Computed values

Calculations on rhombohedral TcK2H9 in R32 with r2SCAN meta-GGA yield an atomic volume of 14.3 Å3/atom. Calculations on orthorhombic Y3LaP4 in Cmmm with r²SCAN+rVV10 yield a magnetic moment of 0.00 μB per atom. With r²SCAN+rVV10, we obtain for orthorhombic copper silver sulfide in Cmcm an atomic volume of 18.5 Å3/atom. Experimentally, AgCuS (Cmcm) has a volume of 18.00 Å³/atom (diffraction). With r2SCAN meta-GGA, we obtain for orthorhombic MnLa2O4 in Cmce an atomic volume of 14.6 Å3/atom. With r²SCAN+rVV10, we obtain for Na2HgSe2 in P3m1 an enthalpy of formation of -0.86 eV per atom. With r²SCAN+rVV10, we obtain for orthorhombic KAs2BrCl6 in Cmcm an enthalpy of formation of -1.08 eV per atom. With HSE06 hybrid DFT, we obtain for KMgBr3 in R3m a magnetic moment of 0.00 μB per atom. Calculations on orthorhombic Zr2Hf4Ba5O17 in Cmmm with HSE06 hybrid DFT yield an atomic volume of 14.5 Å3/atom. Calculations on Be4OF6 in P21 with r2SCAN meta-GGA yield an enthalpy of formation of -3.37 eV per atom. Calculations on PdPtZn in Pnma with DFT (PBE) yield a D_calc of 13.67 g/cc, an energy above the convex hull of competing phases of 5 meV per atom, an E_coh of 3.87 eV per atom and a density of states at the Fermi level of 0.50 per eV per atom. With r²SCAN+U, we obtain for Fe2V4O13 in P-4 an enthalpy of formation of -2.10 eV per atom. Calculations on orthorhombic dinickel germanide in Pnma with r2SCAN meta-GGA yield a D_calc of 9.10 g/cc, an energy above the convex hull of competing phases of 3 meV per atom, an E_coh of 4.65 eV per atom and a density of states at the Fermi level of 0.51 per eV per atom. With PBEsol with spin-orbit coupling in second variation, we obtain for orthorhombic MnThSi in Pnma a magnetocrystalline anisotropy constant K (PBEsol) of 2.81 MJ/m³, a PBEsol MAE per magnetic atom of 1.083 meV and a PBEsol orbital moment on the atom with the largest magnetic moment of -0.015 Bohr magnetons. With r²SCAN+rVV10, we obtain for tetragonal AgKCs2F6 in I4/mmm a magnetic moment of 0.00 μB per atom. Calculations on Tl2GeSe3 in P-1 with HSEsol yield a calculated band-gap energy of 1.57 eV. As measured, it has a band gap of 1.7 eV (triclinic). With a learned potential, on a structure that the potential relaxed and DFT didn't, we obtain for Ag3TiCl6 in I4/mmm a volume after relaxation with a machine-learning interatomic potential instead of DFT of 27.24 Å3/atom, a MLIP formation energy (MLIP-relaxed structure, no DFT relaxation) of -0.988 eV per atom and a ΔE_MLIP vs. competing phases (MLIP-relaxed, not DFT-relaxed) of 134 meV per atom.